Within GGA-PBEsol, gadolinium scandium oxide (Gd₂ScO₂) [#139] is found to have a density of states within about 0.2 eV of the Fermi energy of 0.900 states/eV per atom, a spin polarization P close to the Fermi level of -0.55 % and a largest local magnetic moment (spin contribution) of 6.841 μ_B.

Within r2SCAN+rVV10, molybdenum platinum selenide (MoPt₂Se₆) [#12] is found to have a density of states within about 0.2 eV of the Fermi energy of 0.310 states/eV per atom, a spin polarization P close to the Fermi level of 72.48 % and a largest local magnetic moment (spin contribution) of 1.979 μ_B.

Within GGA-PBEsol, Ge₂SiSn₂ [#8] is found to have a density of states within about 0.2 eV of the Fermi energy of 0.069 states/eV per atom.

intermetallic Ru₄RhNi [#156] (at 5 GPa) was studied in AM05, where its density of states within about 0.2 eV of the Fermi energy equals 1.016 states/eV per atom.

intermetallic Co₃Ni₂ [#123] (+2.25% biaxial strain in the (110) plane) was studied in r²SCAN, where its density of states within about 0.2 eV of the Fermi energy equals 0.792 states/eV per atom, its spin polarization P close to the Fermi level equals -64.39 % and its largest local magnetic moment (spin contribution) equals 1.941 μ_B.

Within GGA-PBEsol, strontium iridium oxide (Sr₂IrO₄) [#10] is found to have a density of states within about 0.2 eV of the Fermi energy of 0.498 states/eV per atom, a spin polarization P close to the Fermi level of -72.69 %, a Voigt–Reuss–Hill shear modulus of 43.94 GPa, a Hill-averaged Young's modulus of 112.8 GPa, a largest local magnetic moment (spin contribution) of 0.440 μ_B and a Poisson's ratio from the Hill-averaged bulk and shear moduli of 0.284. Experiment gives Sr2IrO4 (single-layer Ruddlesden-Popper, tetragonal, I41/acd) an ordered moment of 0.29 μB (for Ir, neutron powder diffraction).

Within SCAN+rVV10, MoGa6 [Fm-3m] is found to have a density of states within about 0.2 eV of the Fermi energy of 0.804 states/eV per atom.

intermetallic Fe₂Co₅Ni [#139] was studied in LDA, where its density of states within about 0.2 eV of the Fermi energy equals 1.338 states/eV per atom, its spin polarization P close to the Fermi level equals -16.51 %, its Voigt–Reuss–Hill shear modulus equals 113.8 GPa, its Hill-averaged Young's modulus equals 292.1 GPa, its elastic stiffness coefficient c11 equals 408.4 GPa and its elastic stiffness coefficient c12 equals 80.29 GPa.